Computed values

PbZr₃O₄F₆ (Fm3̄m) was studied in PET-OMAD-S (machine-learned potential) (remark: without LO-TO splitting), where its highest Γ-point phonon frequency equals 642 cm^-1. Within GGA-PBE, fluorite-type AuGa₂ is found to have a DOS near EF (about ±0.2 eV) of 0.327 states/eV per atom, a mean Fermi velocity ⟨vF⟩ of 11.45 10⁵ m/s, a G_Hill of 13.51 GPa, an aggregate Young's modulus Y (VRH) of 37.78 GPa, a C11 of 74.09 GPa and a C12 of 55.54 GPa. GaP (R3̄m) (-1% (112̄0) biaxial strain) was studied in r2SCAN+D4, where its mean atomic volume equals 19.8 Å3/atom. Experiment gives unstrained GaP (F-43m) a volume of 20.24 Å³/atom (diffraction). Within r²SCAN, TiRu₂Al (Fm3̄m) (with the lattice vectors of TiNi₂Al) is found to have a C44 of 137.6 GPa, a Poisson's ratio from the Hill-averaged bulk and shear moduli of 0.329, a longitudinal acoustic velocity (polycrystalline average) of 7.628 km s⁻¹, a polycrystalline shear wave velocity of 3.850 km s⁻¹ and a Debye temperature (elastic) of 553.8 K.